First-principles data

formula  space group  experiment  functional  remark  result
B2 strontium monosulfide  -  SrS (Fm-3m): formation enthalpy -108.3 kcal/mol (298 K)  PBE0  -  formation energy -2.05 eV/atom
cubic PtBaGe  No. 198  -  r2SCAN  -  density 8.59 g/cm³; energy above competing phases -177 meV/atom; cohesive energy 4.89 eV/atom; states at Fermi level 0.21 per eV per atom
rhombohedral PbY2Te  No. 166  -  r2SCAN+rVV10  -  formation energy -1.21 eV/atom
trigonal Zn4CaSe5  No. 156  -  HSE06  without LO-TO splitting  highest zone-center phonon 296 cm-1
orthorhombic lithium metagermanate  No. 36  optical gap 6.0 eV  HSE06  -  calculated least direct gap 5.72 eV
brownmillerite C2A  -  -  r2SCAN  -  lattice thermal conductivity along a at 300 K by the Boltzmann equation in r2SCAN 4.67 W/(m K); lattice thermal conductivity along b at 300 K by the Boltzmann equation in r2SCAN 5.49 W/(m K); lattice thermal conductivity along c at 300 K by the Boltzmann equation in r2SCAN 6.22 W/(m K); free path beyond which half of the heat is carried at 300 K by the Boltzmann equation in r2SCAN 30.6 nm; mean lattice thermal conductivity with one isotope of each element at 300 K by the Boltzmann equation in r2SCAN 5.47 W/(m K); share of the heat-carrying phonons' scattering that is by four-phonon collisions at 300 K by the Boltzmann equation in r2SCAN 11.0 %
tetragonal Zn2GeTe4  No. 121  -  r2SCAN+rVV10  -  density 5.59 g/cm³; energy above competing phases 17 meV/atom; cohesive energy 2.78 eV/atom
tetragonal Fe8Mn  No. 139  -  r2SCAN  -  formation energy 0.05 eV/atom